Simulation summary

Q: What does PBE+U give for tetragonal HfCuRbN2 in P-4m2?
A: The atomic volume is 18.8 Å^3/atom.

Task: estimate the optB88-vdW result for Sn-site Sb in monoclinic SnZrSe4 in P2/m (biaxially strained by -3% in (100) (hexagonal {0001}), doped at 1 in 4).
Answer: electronic DOS in a window of about ±0.4 eV centered on the Fermi energy 0.229 states/eV per atom

Task: estimate the r2SCAN+D4 result for the (11-20) surface of trigonal ordered Ga0.5Al0.5As in P3m1 (16.0-Å-thick slab).
Answer: VBM depth below vacuum 5.36 eV

Q: What does GGA-PBE give for the (100) surface of monoclinic Ga6P5As in C2 (5.9-Å-thick slab)?
A: The average nearest-neighbor distance is 2.372 Å, the separation of the film's two opposite outermost atomic planes is 4.335 Å and the smallest interatomic separation is 2.351 Å.

Task: estimate the PET-MAD-S 1.6 (machine-learned potential) result for the (100) surface of tetragonal Sn2Cu2La in P4/nmm (6.8-Å-thick slab).
Answer: surface energy γ 1.04 J m⁻²

Q: What does GGA-PBEsol give for LaScY2O6 in Cm (remark: doubtful)?
A: The harmonic average of the effective mass of holes over crystal directions is 1.078 m_0.

Q: What does PET-OMat-S (machine-learned potential) give for monoclinic Fe3PtNi2 in C2/m?
A: The S-wave velocity of the polycrystalline material is 2.565 km/s and the Debye temperature from elastic constants is 370.9 K.

Task: estimate the GGA-PBEsol result for Mg3Cd3Zn6Se8S4 in Cm.
Answer: calculated E_gap 1.14 eV

Measurements on C (bilayer graphene, P63/mmc) find a work function of 4.37 eV (few layers, film, 2 layers, 300 K, scanning Kelvin probe microscopy with gold-calibrated tip).
Q: What does LDA give for an atomically thin sheet of rhombohedral C in R-3m (4 ML)?
A: The electron work function is 4.72 eV.

Task: estimate the optB88-vdW result for the (11-20) surface of GaAlNAs in P3m1 (7.1 Å film).
Answer: calculated E_gap 0.48 eV

Task: estimate the RPBE result for a sheet of MoW2Te6 (remark: doubtful: it includes the strain energy of another functional's geometry).
Answer: mixing energy relative to isostructural MoTe2 and WTe2 sheets -1.291 meV atom⁻¹

Task: estimate the PET-OMat-S+D3(BJ) (machine-learned potential) result for an atomically thin sheet of monoclinic ordered Mg0.5Cd0.5I2 in C2/m (4 ML).
Answer: cleaving energy 0.22 J m⁻²